According to DFT (r2SCAN), K₄CrS₃ in Cc has a volume of 32 Å³/atom.

At the DFT (r2SCAN) level, ThMnRhP₂ in P4₂/mmc shows a volume of 17 Å³/atom.

According to DFT (r2SCAN), NaV2HO2 in P-3m1 has a volume of 9 Å³/atom.

At the DFT (r2SCAN) level, Ca₂Pd₅Zn₁₂ in Cm shows a volume of 16 Å³/atom.

According to DFT (PBE), MnNi₂ in Fd-3m has a volume of 12 Å³/atom.

At the DFT (r2SCAN) level, CsErCdTe₃ in Cmcm shows a volume of 38 Å³/atom. Experiment gives it a volume of 36.59 Å³/atom (293 K, diffraction).

According to r²SCAN+rVV10, HeLiBr in P6₃mc has a volume of 18 Å³/atom.

According to DFT (r2SCAN), K₂MgF₄ in I4/mmm has a volume of 15 Å³/atom.

At the r²SCAN+U+rVV10 level, Rb₂NaMnF₆ in I4/mmm shows a volume of 15 Å³/atom. When it is measured, the volume is 15.15 Å³/atom (diffraction).

According to r²SCAN+rVV10, FePbAs in P4/nmm has a volume of 21 Å³/atom.

At the DFT (r2SCAN) level, sodium tetraselenophosphate (Na₃PSe₄) in P-42₁c shows a volume of 24 Å³/atom.

According to r²SCAN+rVV10, Cs₃Ni₂I₇ in Pmm2 has a volume of 46 Å³/atom.

According to DFT (r2SCAN), La₃Co₂Si₂N₃ in I4/mmm has a volume of 16 Å³/atom.

According to DFT (r2SCAN), Hf₂Au₂Sn in P4₂/mnm has a volume of 20 Å³/atom.

At the DFT (r2SCAN) level, C40 niobium disilicide in P6₂22 shows a volume of 15 Å³/atom. In the lab, it shows a volume of 14.60 Å³/atom (diffraction).

According to hybrid DFT (HSE06), CuMnBr4 in I-4 has a volume of 34 Å³/atom.

At the DFT (r2SCAN) level, LiBaBi in P213 shows a volume of 37 Å³/atom.

At the DFT (PBE) level, vanadium(IV) carbide (VC) in P6₃/mmc shows a volume of 9 Å³/atom. In experiments on VC (Fm-3m), the volume is 9.14 Å³/atom (diffraction).

According to r²SCAN+rVV10, Ca(HSO₄)₂·H₂O in C2/c has a volume of 12 Å³/atom.

At the r²SCAN+rVV10 level, Ba₂OIBr in Ima2 shows a volume of 33 Å³/atom.

At the DFT (r2SCAN) level, NaMgCoH₄ in I4mm shows a volume of 9 Å³/atom.

At the DFT (r2SCAN) level, Mg2Mn4As3 in P4/nmm shows a volume of 17 Å³/atom.

At the DFT (r2SCAN) level, Ba₅NiZn₂ in Fmmm shows a volume of 39 Å³/atom.

At the DFT (r2SCAN) level, LiScGe₂O₆ in C2/c shows a volume of 12 Å³/atom.